Calculations on CdI2-type TiCl₂ with PBE+D3 yield an a-axis lattice constant of 3.258 Å and a c of 6.253 Å. Experimentally, it has a = 3.561, c = 5.875 Å.
With LDA, we obtain for GdPt₂ (Fd-3m, #227) an a-axis lattice constant of 7.559 Å. Experimentally, it has a = 7.634 Å (diffraction).
With PBE0, we obtain for cubic BaTiO3 (Pm-3m) an a-axis lattice constant of 3.977 Å. Experimentally, it has a = 4.012 Å (cubic perovskite, above 200 C).
With rVV10, we obtain for AlB2-type ZrB₂ (P6/mmm, #191) an a-axis lattice constant of 3.175 Å and a c of 3.570 Å. In experiments on it, a = 3.17, c = 3.53 Å.